When CsZnTlF4 (I4mm) is calculated with GGA-PBEsol, the direction-averaged hole mass mh (harmonic mean) is 1.637 m0, the Hill-averaged shear modulus GH is 9.45 GPa, the VRH-averaged elastic modulus E is 25.72 GPa, the elastic stiffness coefficient c11 is 62.46 GPa and the elastic stiffness coefficient c12 is 24.85 GPa. We ran PET-OMAD-S (machine-learned potential) on Ga3La (#59) and found that its heat of formation is -0.54 eV per atom. When Si7C5 (#157) is calculated with TPSS, the me* is 0.34 m0. When Pt3Ir (#47) is calculated with GGA-PBEsol, the atomic volume is 14.8 A^3/atom. When AlB2P2As (#44) (biaxially strained by -0.5% in the (100) plane) is calculated with GGA-PBEsol, the lowest optical-branch frequency at the BZ center (negative for an imaginary mode) is 97.76 cm⁻¹, the direction-averaged lattice contribution to the thermal conductivity at 300 K is 67.02 W/mK and the average κL at 300 K (isotopically pure) is 68.28 W/mK. When Co8SnGe (C2/m) is calculated with GGA-PBEsol, the lowest optical-branch frequency at the BZ center (negative for an imaginary mode) is 80.47 cm⁻¹. We ran HSE06 on VSi2 (#180) (same cell size and shape as HfSi2) and found that its theoretical E_gap is 0.00 eV. We ran DD-PBE0 on GaCuSe2 (#84) and found that its theoretical minimum direct band gap is 3.607 eV. When GaCuSe2 (I-42d) is measured, the band gap is 1.7 eV (experimental value quoted from Samanta). We ran HISS on Ga2BaSb (#99) (remark: without LO-TO splitting) and found that its highest phonon wavenumber at q = 0 (without LO–TO splitting) is 172 cm⁻¹. When B3P2Sb (#115) is calculated with LDA, the atomic volume is 13.2 A^3/atom. We ran DD-PBE0 on ordered AlP0.5As0.5 (#156) (under 1 GPa pressure) and found that its theoretical E_gap is 2.31 eV. We ran SevenNet-l3i5 (machine-learned potential) on YPdSn (P-62m) (remark: without LO-TO splitting) and found that its highest phonon wavenumber at q = 0 (without LO–TO splitting) is 159 cm⁻¹. When CaMgYWO6 (Cm) is calculated with r²SCAN, the a-axis lattice constant is 9.482 angstrom, the b-axis lattice constant is 5.814 angstrom, the lattice parameter c is 5.447 angstrom, the volumetric mass density is 5.758 g/cc, the mean nearest-neighbour distance is 2.029 angstrom and the conventional unit-cell parameter β is 123.7 degrees. When GeSi8C (#160) (same cell size and shape as SnSi8C) is calculated with HSE06, the density of states within about 0.2 eV of the Fermi energy is 0.023 states/eV per atom. We ran HISS on Zn5Hf (#65) (remark: without LO-TO splitting) and found that its highest phonon wavenumber at q = 0 (without LO–TO splitting) is 200 cm⁻¹. When CsAgCaH4 (I4mm) is calculated with r²SCAN, the lowest optical-branch frequency at the BZ center (negative for an imaginary mode) is -513.4 cm⁻¹, the mean clamped-ion dielectric constant is 3.983 and the n∞ (orientational average) is 1.996. When HgSr2P2 (#139) is calculated with r²SCAN, the heat of formation is -0.97 eV per atom. When Be4CsP3 (#123) (under 8 GPa pressure) is calculated with LDA, the theoretical E_gap is 0.38 eV. When KScSe2 (#160) is calculated with r²SCAN, the volumetric mass density is 3.502 g/cc, the mean nearest-neighbour distance is 2.825 angstrom, the a-axis lattice constant is 4.000 angstrom, the lattice parameter c is 24.84 angstrom and the ⟨dNN⟩ (K site, 4-fold coordination) is 3.173 angstrom. We ran r2SCAN+rVV10 on VSnS4 (#160) and found that its theoretical E_gap is 0.00 eV. We ran GGA-PBEsol on NaCaIrH6 (F-43m) and found that its atomic volume is 10.1 A^3/atom. When ordered Nb0.5Ta0.5Al5 (#149) is calculated with r²SCAN, the phonon-induced electrical resistivity parallel to the basal plane at 300 K is 48.67 uOhm cm, the ρph(300 K) along c is 37.40 uOhm cm, the dimensionless electron–phonon coupling λel-ph is 0.549 and the average distance an electron travels between collisions at 300 K is 4.638 nm. When ordered In2Sb0.5P0.5Bi (#82) (biaxially strained by +1% in the (001) plane) is calculated with r²SCAN, the lowest optical-branch frequency at the BZ center (negative for an imaginary mode) is 33.72 cm⁻¹. When KAlSiO4 (I-4) is calculated with PET-MAD-S 1.6 (machine-learned potential), the bulk modulus B is 61 GPa. In the lab, KAlSiO4 (P63) shows a bulk modulus of 58.6 GPa (powder, synchrotron X-ray diffraction to 6.1 GPa at room temperature). When HfMgBaSe4 (#125) is calculated with LDA (remark: doubtful: it includes the strain energy of another functional's geometry), the heat of formation is -1.40 eV per atom. When Sc2YLi3S3Te3 (#157) (biaxially strained by +1.6% in the (10-10) plane) is calculated with GLLB-SC, the theoretical minimum direct band gap is 2.684 eV. We ran GGA-PBEsol on SbInSe3 (#161) and found that its theoretical minimum direct band gap is 0.909 eV. In experiments on SbInSe3 (Pnma), the band gap is 0.92 eV (optical measurement). When Ti2N2O (I4/mmm) is calculated with GGA-PBEsol, the heat of formation is -2.06 eV per atom. We ran r²SCAN on AuGeSiP3 (Cm) and found that its lowest optical-branch frequency at the BZ center (negative for an imaginary mode) is 26.80 cm⁻¹. We ran GGA-PBEsol on WTa2Pt (P4/mmm) and found that its bulk modulus B is 266 GPa. When PtTi3Se8 (#164) (same cell size and shape as Hf3PtSe8) is calculated with HISS, the theoretical E_gap is 0.73 eV. We ran SevenNet-l3i5 (machine-learned potential) on Y2Se2Te (Immm) and found that its atomic volume is 32.6 A^3/atom.